formula & symmetry & system & functional & remark & result & measured \\
\hline
MnCuSrGe$_{2}$ & #22 & ordered F222 structure & PET-OMat-S (machine-learned potential) & not the ground state & G$_{Hill}$ 39.08 GPa; isotropic Young's modulus in the Voigt–Reuss–Hill (VRH) scheme 95.97 GPa; highest zone-center phonon frequency of the computed cell 229.6 cm^-1; total energy with respect to the I$\bar{4}$m2-ordered phase 15.55 meV/atom; ν$_{H}$ 0.228; speed of sound (longitudinal, polycrystalline) 4.301 km s⁻¹ & - \\
Ga$_{4}$Ag$_{3}$PdBa$_{2}$ & #115 & - & DFT (PBEsol) & - & DOS within ~0.2 eV of E$_{F}$ 0.569 states/eV per atom; G$_{Hill}$ 17.38 GPa; isotropic Young's modulus in the Voigt–Reuss–Hill (VRH) scheme 47.70 GPa; C11 103.5 GPa; C12 29.88 GPa; C13 53.05 GPa & - \\
NiPtZr$_{2}$ & #11 & - & r2SCAN meta-GGA & - & calculated E$_{g}$ 0.00 eV & - \\
D019 Co$_{3}$Mo & #194 & -2% uniaxial strain parallel to [1$\bar{1}$00] & DFT (PBEsol) & - & a-axis length 4.973 Å; c 4.046 Å; crystallographic density D$_{x}$ 10.31 g/cm³; ⟨d$_{NN}$⟩ 2.435 Å; minimum first-shell distance around Mo 2.487 Å; distance from Mo to its farthest first-shell neighbor 2.538 Å & unstrained Co3Mo (D0_19, P63/mmc): a = 5.12, c = 4.11 Å \\
NiPdNa$_{2}$H$_{6}$ & #164 & - & r2SCAN meta-GGA & doubtful & ν$_{H}$ 0.323 & - \\
Ni$_{4}$Ru$_{5}$Nb$_{3}$ & #47 & - & r2SCAN+rVV10 & - & formation enthalpy -0.23 eV/atom & - \\
Li2AuTaSe2S2 & Fmm2 & - & r2SCAN meta-GGA & - & formation enthalpy -0.94 eV/atom & - \\
CoZn & Pmmn & on the lattice of PdZn & HSE06 hybrid DFT & - & net magnetization 0.88 μ_B/atom & - \\
Ga$_{3}$Zn$_{3}$Cd$_{2}$ & #155 & (0001) in-plane biaxial strain of +3% & DFT (PBEsol) & doubtful & DOS within ~0.2 eV of E$_{F}$ 0.365 states/eV per atom; strain energy E$_{s}$ 1.845 meV/atom & - \\
InNi$_{6}$Mn & #123 & - & WC & - & DOS within ~0.2 eV of E$_{F}$ 1.136 states/eV per atom; spin polarization P close to the Fermi level -0.84 %; maximum spin magnetic moment on a single atom 2.847 Bohr magnetons & - \\
Na$_{2}$SiS$_{3}$ & #12 & - & HSE06 hybrid DFT & - & volume 22.8 A^3/atom & - \\
ordered NbAs$_{0.5}$P$_{0.5}$ & #8 & -1.5% uniaxial strain parallel to [001] & r2SCAN meta-GGA & - & DOS within ~0.4 eV of E$_{F}$ 0.244 states/eV per atom; strain energy E$_{s}$ 2.826 meV/atom; uniaxial tensile stress (negative in compression) -3.571 GPa & - \\
Sr$_{3}$As$_{2}$ & #164 & - & PET-OMat-S (machine-learned potential) & doubtful: it relaxed to a cell whose proportions differ from the given one's by over 8% & compression modulus 27 GPa & - \\
V2CrMn & P4/mmm & - & r2SCAN meta-GGA & - & DOS within ~0.2 eV of E$_{F}$ 0.558 states/eV per atom; mean Fermi speed 4.602 10⁵ m/s; G$_{Hill}$ 106.9 GPa; isotropic Young's modulus in the Voigt–Reuss–Hill (VRH) scheme 280.5 GPa; C11 385.4 GPa; C12 230.1 GPa & - \\
MnCa$_{2}$S$_{3}$ & #12 & under 6 GPa pressure & DFT (PBEsol) & doubtful & directionally averaged hole effective mass (harmonic mean) 0.905 mₑ & - \\
Cs2NiF6 & Fm-3m & - & DFT (PBEsol) & - & a-axis length 8.827 Å; crystallographic density D$_{x}$ 4.235 g/cm³; ⟨d$_{NN}$⟩ 2.093 Å & a = 8.92 Å (cubic) \\
PbCuLa & #186 & (10$\bar{1}$0) in-plane biaxial strain of +1.5% & r2SCAN meta-GGA & - & c 8.108 Å; crystallographic density D$_{x}$ 8.744 g/cm³; ⟨d$_{NN}$⟩ 2.878 Å; minimum first-shell distance around Cu 2.749 Å; distance from Cu to its farthest first-shell neighbor 3.497 Å; strain perpendicular to the (10$\bar{1}$0) plane -1.100 % & - \\
SnFeRuZr & #129 & - & HSE06 hybrid DFT & doubtful: it includes the strain energy of another functional's geometry & total energy with respect to the F$\bar{4}$3m-ordered phase 5.650 meV/atom & - \\
Cu3Au-type InSc$_{3}$ & - & - & DFT-LDA & - & volume 21.2 A^3/atom & InSc3 (P63/mmc): volume 23.13 Å³/atom (diffraction) \\
Hf2Ti2Hg2AlGa & Pmm2 & - & HSE06 hybrid DFT & - & formation enthalpy -0.25 eV/atom & - \\
BiGa2AlN4 & I-4 & - & r2SCAN meta-GGA & doubtful: the cell is unstable against strain in DFT & C11 233.2 GPa; C12 126.5 GPa; C13 132.1 GPa; C33 202.2 GPa; C44 -12.27 GPa & - \\
Ba2CoPO6 & Fm-3m & spins ferromagnetic & DFT (PBEsol) & - & formation enthalpy -2.08 eV/atom & - \\
In$_{4}$AgTi$_{5}$ & #123 & - & r2SCAN meta-GGA & - & DOS within ~0.2 eV of E$_{F}$ 0.799 states/eV per atom & - \\
NiBr$_{2}$ & #205 & - & DFT (PBEsol) & not the ground state; doubtful & compression modulus 75 GPa & NiBr2 (R-3m): bulk modulus 26.8 GPa \\
Co$_{5}$Y$_{2}$P$_{2}$ & #123 & (001) in-plane biaxial strain of -3% & PBEsol+DMFT & - & maximum PM-phase persistent d-shell moment 0.364 Bohr magnetons; instantaneous d-shell moment (maximum over sites) 1.439 Bohr magnetons; quasiparticle mass enhancement 1.485 & - \\
MAX-phase GaTi$_{2}$C & - & (11$\bar{2}$0) in-plane biaxial strain of +3% & r2SCAN meta-GGA & - & strain perpendicular to the (11$\bar{2}$0) plane -1.102 % & - \\
hexagonal La$_{2}$O$_{2}$S & - & -2% uniaxial strain parallel to [1$\bar{1}$00] & HSE06 hybrid DFT & - & calculated E$_{g}$ 4.01 eV & - \\
C$_{18}$Br$_{2}$F$_{10}$N$_{2}$S$_{2}$ & #14 & under 4 GPa pressure & HSE06+D3 & - & distance from F to its farthest first-shell neighbor 1.333 Å; ΔV/V -17.44 % & - \\
Al$_{5}$CoTi$_{2}$ & #12 & - & HSE06 hybrid DFT & - & formation enthalpy -0.18 eV/atom & - \\
AlAgSiTe$_{2}$Se$_{2}$ & #5 & C2 configuration, 33% heteroatomic pairs & HSE06 hybrid DFT & - & calculated E$_{g}$ 2.10 eV & - \\
RnF$_{3}$ & #14 & - & PET-MAD-S 1.6+D3(BJ) (machine-learned potential) & without LO-TO splitting & ω$_{max}$(Γ) 509 cm^-1 & - \\
IrMg$_{3}$O$_{6}$ & #148 & - & DFT-LDA & - & DOS within ~0.4 eV of E$_{F}$ 0.612 states/eV per atom & - \\